r2SCAN+rVV10 run on Mg2CoSe3 (P4/nmm) finished: highest magnetic moment on any atom = 1.73 μ_B, saturation magnetisation μ_0M_s = 0.00 T, unsigned degree of spin polarisation at EF = 0.00 %, ferromagnetic stabilization energy relative to the lowest competing magnetic order = -86 meV per magnetic atom
r2SCAN+rVV10 run on Tl2Se (P6_3/mmc) finished: energy per unit area required to peel a layer from the bulk = 21.0 meV Å⁻², isolated-layer ionization energy IE (work function if metallic) = 4.82 eV, total magnetic moment per area of an isolated single layer = 0 μB per nm², calculated monolayer Eg,dir − Eg = 0.19 eV, calculated bandgap difference ΔEg (isolated layer minus bulk crystal) = 1.86 eV
DFT (r2SCAN) run on BaY2TiO6 (R3) finished: enthalpy of formation = -3.59 eV per atom
r2SCAN+rVV10 run on Zr(CO3)2 (P-1) finished: net spin moment = 0.00 Bohr magnetons per atom
hybrid DFT (HSE06) run on wurtzite AgBr (P63mc) finished: calculated VBM–CBM gap = 2.45 eV; vs expt.: AgBr (Fm-3m): band gap 2.5 eV (powder, UV-vis diffuse reflectance)
DFT (r2SCAN) run on MnAl2Sn (P-1) finished: enthalpy of formation = -0.15 eV per atom
HSE06 fit to orders, Monte Carlo run on FeVO3 (R3c), transition: Néel finished: Néel temperature from HSE06 energy mapping = 407 K; vs expt.: FeVO3 (corundum, R-3c): Néel temperature 446 K
r2SCAN+rVV10 run on GeWTe3 (P-1) finished: density ρ = 7.57 g/cm^3, energy above the lowest-energy combination of other phases = 15 meV atom⁻¹, energy of cohesion = 4.08 eV per atom, electronic DOS g(EF) = 0.09 per eV per atom
r2SCAN+U run on TiIrF5 (I-4) finished: enthalpy of formation = -2.69 eV per atom
hybrid DFT (HSE06) run on Ag11Mg11Fe3AlO3F39 (P1) finished: calculated Eg (direct) = 2.46 eV
DFT (r2SCAN) run on Al2MoO6 (C2) finished: enthalpy of formation = -2.63 eV per atom
DFT (r2SCAN) run on Gd2CrNiSi4 (Pmmn), (112) surface finished: γ_surf = 1.48 J m-2
r2SCAN+rVV10 run on Na8LiV4Mn3H24 (Pm-3m) finished: calculated VBM–CBM gap = 0.00 eV
r2SCAN+DMFT at 600 K with a fixed double counting run on Fe4Pt (R-3m), double counting: fixed, bands: r2scan, kelvin: 600 finished: magnetic-ion contribution to the states at the poorer edge of the DMFT gap (0 if there is no gap or a wide band sets it) = 0.00 %
DFT (r2SCAN) run on Sc2HfN (C2/m) finished: cell volume per atom = 17.3 A^3/atom
r2SCAN+U run on Fe11O16 (R-3m) finished: bulk elastic modulus = 178 GPa
DFT (r2SCAN) run on YO2 (I4/mmm) finished: saturation magnetisation μ_0M_s = 0.00 T, unsigned degree of spin polarisation at EF = 0.00 %
DFT (r2SCAN) run on Mn2Ni2SbTe (F-43m) finished: density ρ = 7.58 g/cm^3, energy of cohesion = 3.79 eV per atom, electronic DOS g(EF) = 0.19 per eV per atom
DFT (r2SCAN) run on Mn5BeB2 (I4/mcm), (310) surface finished: vacuum work function = 4.25 eV
DFT (r2SCAN) run on CaTi5Ag (P1) finished: cell volume per atom = 19.6 A^3/atom
DFT (r2SCAN) run on MgBe10C4N2 (R-3m) finished: density ρ = 2.66 g/cm^3, energy above the lowest-energy combination of other phases = 10 meV atom⁻¹, energy of cohesion = 5.24 eV per atom
r2SCAN+rVV10 run on GeAs2S5 (Cc), NM calculation finished: cell volume per atom = 24.8 A^3/atom
DFT (r2SCAN) run on Dy2MnSi (Pmma) (remark: 4f moments left out) finished: net spin moment = 0.00 Bohr magnetons per atom
DFT (r2SCAN) run on LaHfNbO5 (R-3m) finished: highest magnetic moment on any atom = 0.58 μ_B, saturation magnetisation μ_0M_s = 0.00 T, unsigned degree of spin polarisation at EF = 0.00 %, ferromagnetic stabilization energy relative to the lowest competing magnetic order = -38 meV per magnetic atom
DFT (r2SCAN) run on Mo6Co5Si7 (C2/m) finished: bulk elastic modulus = 270 GPa
DFT (r2SCAN) run on SrCuScF6 (P-1) finished: net spin moment = 0.00 Bohr magnetons per atom
GW (G0W0@r2SCAN) run on LiBO2 (I-42d) finished: calculated VBM–CBM gap = 10.83 eV; vs expt.: LiBO2 (P21/c): optical gap 7.56 eV (vacuum-UV transmission cutoff)
DFT (r2SCAN) run on NaCo9Si4 (I4/mcm), (100) surface finished: γ_surf = 2.02 J m-2
r2SCAN+rVV10 run on La3GaP4 (Pmn2_1) finished: density ρ = 4.88 g/cm^3, energy above the lowest-energy combination of other phases = 55 meV atom⁻¹, energy of cohesion = 5.18 eV per atom, electronic DOS g(EF) = 0.04 per eV per atom
r2SCAN+U+rVV10 run on NiSb3O6 (P-1) finished: highest magnetic moment on any atom = 1.70 μ_B, saturation magnetisation μ_0M_s = 0.00 T, ferromagnetic stabilization energy relative to the lowest competing magnetic order = -10 meV per magnetic atom
DFT (r2SCAN) run on Zr3Co3GaSi2 (Pnma), (011) surface finished: vacuum work function = 4.12 eV
DFT (r2SCAN) run on PbFe4TeO9 (Pmc21) finished: stabilisation energy of spiral magnetic order with respect to the lowest-energy collinear order = 19.6 meV per magnetic atom